First-principles data

formula; symmetry; case; functional; calculated band gap [eV]; lab value
La-Ca-Cu-Ga compound LaCaCu2Ga2; No. 164; lattice parameters set to SrCaCu2Ga2 values; r²SCAN; 0.00; -
strontium titanium oxide (Sr4Ti3O10); No. 139; -; LC-ωPBE+SOC; 8.66; Sr4Ti3O10 (I4/mmm): band gap = 3.39 eV (film, 49.3 nm, in the basal plane, ellipsometry and reflectivity)